Simulation summary

crystal & space group & system & functional & remark & result & observed \\
\hline
CuAu-ordered InGaSb2 & P-4m2 & +1.8% shear strain between [100] and [001] & r2SCAN meta-GGA & without LO-TO splitting & highest zone-center phonon frequency 202 cm⁻¹ & - \\
Cs2CoSiO4 & Cmc2_1, no. 36 & (001)-layered antiferromagnetic order & PBE+U & - & net magnetic moment 0.00 μB per atom & - \\
cinnabar (HgS) & P3221 & -1.5% biaxial strain in the (10-10) plane & HSE06@PBE & - & calculated band gap 1.85 eV & unstrained HgS (P3221): band gap = 2.0 eV \\
Na2SnWO6 & R-3, no. 148 & under biaxial strain of -0.75% in the (0001) plane & PET-OMAD-S (machine-learned potential) & - & volume 11.7 Å³ per atom & - \\
B2 NiMn & - & - & GGA-PBEsol & without LO-TO splitting & highest zone-center phonon frequency 257 cm⁻¹ & - \\
Au3Ag2Cu2In2 & P3m1, no. 156 & - & GGA-PBE & doubtful: it includes the strain energy of another functional's geometry & formation energy -0.02 eV per atom & - \\
YInGa2O6 & P-3m1, no. 164 & under biaxial strain of -1.5% in the (0001) plane & LAK & - & mean electron effective mass 0.33 electron masses & - \\
Ti3TaO8 & Immm, no. 71 & - & GGA-PBEsol & - & formation energy -3.02 eV per atom & - \\